Simulation summary

PET-OMat-S (machine-learned potential) gives Ti₂LuScO₆ (space group P-3m1, #164) (at p = 5 GPa) a volume of 11.7 Å³/atom.
MACE-MPA-0 (machine-learned potential) predicts that NaInO (space group P4/mmm, #123) has a volume of 16.7 Å³/atom.
PBEsol gives NdKTe₂ (space group R-3m, #166) a density of states within about 0.2 eV of the Fermi level of 1.665 states/eV per atom, a mean Fermi velocity of 0.542 10⁵ m/s, a spin polarisation near the Fermi level of 99.71 % and a largest spin moment on one atom of 2.984 μB.
LDA gives pilsenite (Bi₄Te₃) (space group R-3m, #166) a volume of 33.3 Å³/atom. In experiments on it, the volume is 34.22 Å³/atom (diffraction).